When Sr3Nb2As4 (space group C2/m) is calculated with r2SCAN (remark: the magnetic order is undecided), the magnetic moment is 0.00 μB per atom.
When CaMnTiN$_{3}$ (space group Cmcm) is calculated with r2SCAN, the magnetic moment is 0.00 μB per atom.
When Sn3P2 (space group R-3m) is calculated with rev-vdW-DF2, the magnetic moment is 0.00 μB per atom.
We ran r2SCAN on FrRaHgSb (space group F-43m) and found that its magnetic moment is 0.00 μB per atom.
When FeCrF$_{7}$ (space group I4/m) is calculated with r²SCAN+U+rVV10, the magnetic moment is 0.00 μB per atom.
When LaNbSe$_{4}$ (space group P2$_{1}$/c) is calculated with r²SCAN+rVV10, the magnetic moment is 0.00 μB per atom.
We ran r2SCAN on TaZn (space group P4/nmm) and found that its magnetic moment is 0.00 μB per atom.
When In$_{2}$SiTe$_{5}$ (space group P-1) is calculated with r²SCAN+rVV10, the magnetic moment is 0.00 μB per atom.
When BaZrWN$_{4}$ (space group C2/m) is calculated with r2SCAN, the magnetic moment is 0.00 μB per atom.
When Pd5As3 (space group I-43m) is calculated with r²SCAN+rVV10, the magnetic moment is 0.00 μB per atom.
When Pd$_{5}$Te$_{4}$ (space group P2) is calculated with r²SCAN+rVV10, the magnetic moment is 0.00 μB per atom.
Measurements on Mn2FeGa (tetragonal Heusler (D0_22-type), I4/mmm) find a saturation moment per atom of 0.1775 μB (5 K, magnetometry). We ran r2SCAN on tetragonal Mn$_{2}$FeGa and found that its magnetic moment is 0.24 μB per atom.
We ran r2SCAN on MnFe$_{6}$Al$_{3}$ (space group P2$_{1}$/m) and found that its magnetic moment is 1.78 μB per atom.
When Ir$_{3}$Pt$_{2}$P$_{2}$ (space group R-3m) is calculated with r²SCAN+rVV10, the magnetic moment is 0.00 μB per atom.
When Cu$_{3}$VS$_{3}$ (space group Cmm2) is calculated with r²SCAN+rVV10 (remark: the magnetic order is undecided), the magnetic moment is 0.05 μB per atom.
We ran r²SCAN+rVV10 on Ta$_{2}$SbO$_{7}$ (space group Pna2$_{1}$) and found that its magnetic moment is 0.00 μB per atom.
When Li$_{2}$Sc$_{3}$AsS$_{4}$ (space group R-3m) is calculated with r2SCAN, the magnetic moment is 0.00 μB per atom.
We ran r2SCAN on FeIrSi (space group Pnma) and found that its magnetic moment is 1.01 μB per atom.
We ran r²SCAN+rVV10 on Fe$_{2}$Ga$_{2}$Te$_{5}$ (space group P4) and found that its magnetic moment is 0.00 μB per atom.
When Cu$_{2}$BeSiTe$_{4}$ (space group I-42m) is calculated with r²SCAN+rVV10, the magnetic moment is 0.00 μB per atom.
We ran r2SCAN on YGe$_{3}$N$_{5}$ (space group Pna2$_{1}$) and found that its magnetic moment is 0.00 μB per atom.
We ran r2SCAN on Th2HfO6 (space group Pbcn) and found that its magnetic moment is 0.00 μB per atom.
When Sr2YSnN3 (space group P42/mcm) is calculated with r2SCAN, the magnetic moment is 0.00 μB per atom.
When SnO$_{2}$(N$_{2}$O$_{4}$) (space group P2$_{1}$/c) is calculated with r²SCAN+rVV10, the magnetic moment is 0.00 μB per atom.